DFT results

Calculations on substitutional Cr on the W site (CrW) in NbWSe₄ (space group No. 164) (sublattice concentration 1/6) with r2SCAN+rVV10 yield a lattice constant a of 3.377 Å, a lattice constant c of 26.02 Å, a mean distance from the doped site to its 6 nearest neighbours of 2.475 Å and a change in volume per atom of -0.430 %. Calculations on Fe2Co2PtNi3 (space group P4mm) with PBE yield a lattice constant a of 3.629 Å and a lattice constant c of 7.173 Å. Calculations on FeCo₂Ni (space group No. 65) with PBE yield a lattice constant a of 4.995 Å, a lattice constant b of 7.136 Å and a lattice constant c of 2.488 Å. Calculations on Ge with r2SCAN yield a lattice constant a of 5.676 Å. In the lab, it shows a = 5.65 Å (experimental reference value). With PBEsol, we obtain for Al2GaPAs2 (space group Imm2) a lattice constant a of 3.963 Å, a lattice constant b of 3.964 Å, a lattice constant c of 16.78 Å, a density of 3.835 g/cm³, a mean distance to the nearest neighbour of 2.416 Å and a shortest distance between two atoms of 2.386 Å. With PBE, we obtain for substitutional Zn on the Al site (ZnAl) in Ti₂NbRu₄Al (space group No. 166) (sublattice concentration 1/4) a lattice constant a of 4.364 Å, a lattice constant c of 21.43 Å, a mean distance from the doped site to its 14 nearest neighbours of 2.840 Å and a change in volume per atom of 0.056 %. Calculations on ordered In₀.₁₂₅Ga₀.₆₂₅Al₀.₂₅N (space group No. 119) with PBEsol yield a lattice constant a of 6.406 Å and a lattice constant c of 9.061 Å. With PBEsol, we obtain for substitutional O on the H site (OH) (site 3 of 3) in Ba₂CuH₆ (space group No. 64) (O doping level: 8.33%) a lattice constant a of 14.15 Å, a lattice constant b of 5.820 Å, a lattice constant c of 5.820 Å and a mean distance from the doped site to its nearest neighbour of 1.918 Å. Calculations on ordered PbSe₀.₇₅Te₀.₂₅ (space group No. 166) with PBEsol yield a lattice constant a of 4.375 Å and a lattice constant c of 42.85 Å. Calculations on substitutional N on the O site (NO) (site 2 of 3) in BaTiO₃ (space group No. 25) (+0.8% (100) epitaxial strain, dopant fraction 1/24) with PBEsol yield a lattice constant a of 3.949 Å, a lattice constant b of 3.987 Å, a lattice constant c of 4.077 Å, a mean distance from the doped site to its 2 nearest neighbours of 1.993 Å and a change in volume per atom of 0.383 %. Calculations on Ag₅PS₄I₂ (space group No. 38) with PBEsol yield a lattice constant a of 7.433 Å, a lattice constant b of 11.21 Å, a lattice constant c of 6.619 Å, a density of 5.736 g/cm³, a mean distance to the nearest neighbour of 2.365 Å and a mean distance from I to its 5 nearest neighbours of 2.954 Å. Calculations on ordered In₀.₅Ga₀.₅As₀.₅Sb₀.₅ (space group No. 160) with PBE yield a lattice constant a of 4.387 Å, a lattice constant c of 21.47 Å, a density of 5.307 g/cm³, a mean distance to the nearest neighbour of 2.590 Å and a shortest distance between two atoms of 2.492 Å. Calculations on TiSnS₃Te (space group No. 156) (at a (0001) biaxial strain of -0.5%, indices referred to the ordered structure's axes) with PBE+D3(BJ) yield a lattice constant a of 3.588 Å and a lattice constant c of 11.96 Å. Calculations on Ba₂SrTi₃O₉ (space group No. 8) with PBE yield a lattice constant a of 9.895 Å, a lattice constant b of 5.674 Å and a lattice constant c of 6.952 Å. Calculations on Na2Au (space group I4/mcm) with LDA yield a lattice constant a of 7.111 Å, a lattice constant c of 5.484 Å, a density of 5.819 g/cm³, a mean distance to the nearest neighbour of 2.893 Å and a shortest distance between two atoms of 2.742 Å. Measurements on it find a = 7.417, c = 5.522 Å (CuAl2 type). Calculations on ordered In₀.₅Ga₀.₅P₀.₅As₀.₅ (space group No. 156) with PBEsol yield a lattice constant a of 4.056 Å and a lattice constant c of 6.743 Å. With PBE+D3(BJ), we obtain for P substituting for Se (next to 3 Zr) in ZrPtS2Se2 (space group P-3m1) (1 in 16) a lattice constant a of 3.660 Å, a lattice constant c of 21.49 Å, a mean distance from the doped site to its 3 nearest neighbours of 2.555 Å and a change in volume per atom of -1.008 %. With PBEsol, we obtain for TaNb₂C₃ (space group No. 164) a lattice constant a of 3.146 Å and a lattice constant c of 7.696 Å. With PBE+D3(BJ), we obtain for substitutional Cd on the In site (CdIn) in InOBr (space group No. 59) (sublattice concentration 1/8) a lattice constant a of 3.635 Å, a lattice constant b of 4.123 Å, a lattice constant c of 8.679 Å, a mean distance from the doped site to its 4 nearest neighbours of 2.312 Å and a change in volume per atom of 0.212 %. With PBE+D3(BJ), we obtain for 1T-TiS₂ (biaxially strained by +3% in the (0001) plane) a lattice constant a of 3.458 Å and a lattice constant c of 5.448 Å. In experiments on unstrained TiS2 (CdI2 type, P-3m1), a = 3.405, c = 5.687 Å. Calculations on Ta₂WRu (space group No. 123) with PBEsol yield a lattice constant a of 3.174 Å, a lattice constant c of 6.356 Å, a density of 16.78 g/cm³, a mean distance to the nearest neighbour of 2.748 Å and a shortest distance between two atoms of 2.747 Å. With PBE, we obtain for substitutional Ga on the Be site (GaBe) (site 1 of 3) in HgBe₃S₄ (space group No. 8) (Ga doping level: 16.7%) a lattice constant a of 14.03 Å, a lattice constant b of 3.662 Å, a lattice constant c of 6.320 Å, a mean distance from the doped site to its 4 nearest neighbours of 2.454 Å and a change in volume per atom of 6.085 %. With PBE, we obtain for ordered Cd₀.₅Zn₀.₅Te (space group No. 156) (biaxially strained by -0.5% in the (0001) plane) a lattice constant a of 4.474 Å and a lattice constant c of 7.503 Å. Calculations on rhombohedral GeSe (space group No. 160) with PBE yield a lattice constant a of 3.973 Å and a lattice constant c of 10.39 Å. Experiment gives it c = 10.01 Å (powder XRD).